Simulation summary

In$_{2}$Ga$_{3}$AsBi$_{4}$ (R3m, rhombohedral) / DFT (PBEsol) (remark: without LO-TO splitting) / ω$_{max}$(Γ): 225 cm-1
cadmium manganese sulfide Cd$_{2}$MnS$_{3}$ (P6$_{3}$mc, hexagonal), +2% biaxial strain in the (11-20) plane / PET-OMat-S (machine-learned potential) (remark: not the ground state) / volume per atom: 25 A^3/atom
pyrite-type silica (Pa-3, cubic) / DFT-LDA / volume per atom: 7 A^3/atom; vs measured: SiO2 (P3121): volume 12.58 Å³/atom (diffraction)
silver antimonate (AgSbO$_{3}$) (C2/m, monoclinic) / r2SCAN50 / computed direct band gap: 4.929 eV; vs measured: AgSbO3 (Fd-3m): band gap 2.3 eV (powder, spectroscopic ellipsometry)
hafnium ruthenium carbide HfRuC (P-62m, hexagonal) / WC (remark: doubtful: it includes the strain energy of another functional's geometry) / formation energy from the elements: -0.3 eV/atom
gallium aluminum antimonide Ga$_{3}$AlSb$_{4}$ (Amm2, orthorhombic) / DD-RSH-CAM / computed direct band gap: 0.843 eV
magnesium cadmium zinc oxide MgCdZnO$_{3}$ (P6$_{3}$mc, hexagonal) / r2SCAN+rVV10 / volume per atom: 13 A^3/atom
barium strontium carbide BaSr$_{3}$C$_{8}$ (C2, monoclinic) / DFT (r2SCAN) (remark: doubtful) / harmonic mean of the directional hole effective masses: 3.859 m₀
intermetallic Mg$_{2}$NbPd$_{3}$ (P4/mmm, tetragonal) / MACE-MPA-0 (machine-learned potential) / stiffness matrix element C44: 73.60 GPa / Poisson's ratio (Hill): 0.303 / polycrystalline longitudinal sound velocity: 4.903 km/s / polycrystalline transverse sound velocity: 2.605 km/s / Debye temperature derived from elastic moduli: 342.9 K
ZrSb2 (P4/nmm) / DFT (PBEsol) / formation energy from the elements: -0.6 eV/atom
indium gallium sulfide InGaS$_{2}$ (R3m, rhombohedral), -2% biaxial strain in the (0001) plane / PBE0 / computed bandgap: 3.1 eV
intermetallic Rh$_{2}$CuSn (Fm-3m, cubic), on the lattice of Rh2CuGe / DFT (PBEsol) / N(E) within ~0.2 eV of E$_{F}$: 0.344 states/eV per atom / Fermi-surface average of v$_{F}$: 5.749 10⁵ m/s
hafnium titanium nitride HfTi$_{3}$N$_{4}$ (Pm-3m, cubic) / PBEsol+DMFT / computed bandgap: 0.0 eV
vanadium nitride V$_{6}$N (P-31m, trigonal) / PET-MAD-S 1.6 (machine-learned potential) (remark: without LO-TO splitting) / ω$_{max}$(Γ): 661 cm-1
nitrogen (N) (C2/c, monoclinic), at 4 GPa / rVV10 / lowest optical phonon frequency at Γ (imaginary shown as negative): 103.8 cm-1
Sn$_{5}$GeSi$_{3}$C (Cm, monoclinic), at 1.5 GPa / PET-MAD-S 1.6 (machine-learned potential) / volume per atom: 24 A^3/atom
Ca2AuN (R-3m) / PET-MAD-S 1.6 (machine-learned potential) / incompressibility: 61 GPa
MgIn$_{2}$Se$_{3}$S (P1, triclinic) / DFT (PBEsol) / static dielectric constant: 10
SrCaS2O8 (R-3) / SevenNet-0 (machine-learned potential) (remark: without LO-TO splitting) / ω$_{max}$(Γ): 1117 cm-1
intermetallic Pt$_{2}$AuIn (P4/mmm, tetragonal) / optB86b-vdW / N(E) within ~0.2 eV of E$_{F}$: 0.185 states/eV per atom / Fermi-surface average of v$_{F}$: 5.012 10⁵ m/s
TiRuCoGa (F-43m) / DFT (r2SCAN) / N(E) within ~0.2 eV of E$_{F}$: 0.114 states/eV per atom
AuGeTe4 (C2/m), +2.4% biaxial strain in the (010) plane / hybrid DFT (HSE06) (remark: doubtful) / strain energy per atom: 4.614 meV/atom
Cd$_{4}$Hg$_{2}$S$_{3}$TeSe$_{2}$ (Cm, monoclinic), -3.6% biaxial strain in the (001) plane / DFT (r2SCAN) (remark: doubtful: the gap is so narrow that the bands may be crossed or inverted) / computed bandgap: 0.1 eV
intermetallic IrPdHf$_{2}$ (Fm-3m, cubic) / DFT (r2SCAN) / N(E) within ~0.2 eV of E$_{F}$: 0.727 states/eV per atom / Fermi-surface average of v$_{F}$: 4.952 10⁵ m/s / ħω_p (directional average): 5.399 eV / ρ$_{0λ}$ averaged over transport directions: 8.666 10⁻¹⁶ Ω m²
NaRbBi2Se4 (C2), on the lattice of NaRbBi2S4 / DFT (r2SCAN) / lowest optical phonon frequency at Γ (imaginary shown as negative): 27.55 cm-1
Mg6CuAg (I4/mmm) / DFT (PBEsol) / computed bandgap: 0.0 eV
Al$_{3}$P$_{2}$As (Imm2, orthorhombic) / GFN1-xTB (tight binding) / volume per atom: 21 A^3/atom
Li$_{2}$ZnCdIn$_{2}$Se$_{6}$ (P1, triclinic) / PBEsol+D3(BJ) (remark: doubtful: it includes the strain energy of another functional's geometry) / formation energy from the elements: -0.7 eV/atom
rubidium barium tantalum oxide RbBa$_{2}$TaO$_{5}$ (Immm, orthorhombic) / HSE06+BSE / E$_{b}$ (lowest direct exciton): 0.812 eV / spectral position of the lowest-energy bright exciton: 4.339 eV / refractive index at λ = 589 nm from the Bethe–Salpeter equation: 2.111
CaSiSeO$_{6}$ (P312, trigonal) / HISS+SOC / conduction-band effective mass: 0.68 m₀
Cu$_{2}$MnSiSe$_{4}$ (I-42m, tetragonal) / DFT (r2SCAN) / volume per atom: 22 A^3/atom
AcCuOTe (P4/nmm, tetragonal), -1% biaxial strain in the (001) plane / TM / strain energy per atom: 1.823 meV/atom / avg. in-plane stress (+ = tension): -1.295 GPa